Calculated properties

MACE-MPA-0 (machine-learned potential) run on Y2Au3Si (Pmm2), (100) in-plane biaxial strain of +1.5% finished: mean atomic volume = 22 A^3/atom
rev-vdW-DF2 run on Zr2SnTiTe8 (C2/m), (001) in-plane biaxial strain of +1.5% finished: mean atomic volume = 32 A^3/atom
HSE06 run on Li6AsBi (P-6m2) finished: mean atomic volume = 18 A^3/atom
HSE06 run on Ba2CaF6 (I4/mmm) finished: mean atomic volume = 17 A^3/atom
r2SCAN run on Hg3Zn5S6Te2 (P3m1), under uniaxial strain of -0.5% in the [0001] direction finished: mean atomic volume = 24 A^3/atom
HSE06 run on Mg2NiPdO6 (R3) finished: mean atomic volume = 10 A^3/atom
optPBE-vdW run on Ni2Mo2Si3Ge (P4mm) finished: mean atomic volume = 13 A^3/atom
PBEsol run on Cr3GaC2 (P63/mmc), under uniaxial strain of +1% in the [11-20] direction finished: mean atomic volume = 10 A^3/atom
PET-MAD-S 1.6 (machine-learned potential) run on HgZnSe2 (Cm), +1.5% uniaxial strain along [11-20] finished: mean atomic volume = 26 A^3/atom
SOGGA run on Na2ZnSnSe4 (I-42m), I-42m site ordering, fraction of unlike pairs = 33% finished: mean atomic volume = 22 A^3/atom
SevenNet-0 (machine-learned potential) run on Pd2CoNiSb8 (P-1) finished: mean atomic volume = 22 A^3/atom
PET-MAD-S 1.6 (machine-learned potential) run on Ti3NbCu2 (P4/mmm) finished: mean atomic volume = 15 A^3/atom
PBEsol run on wurtz-kesterite Cu2ZnSiS4, (001) in-plane biaxial strain of -1.5% finished: mean atomic volume = 17 A^3/atom [expt.: unstrained Cu2ZnSiS4 (Pmn21): volume = 18.26 Å³/atom (296 K, diffraction)]
WC run on BaLaO6I (P312) finished: mean atomic volume = 18 A^3/atom
PBEsol run on Ba2Mn2O5 (P4/mmm) (remark: not the ground state) finished: mean atomic volume = 14 A^3/atom
SOGGA run on ScCr2Ge2 (I4/mmm) finished: mean atomic volume = 15 A^3/atom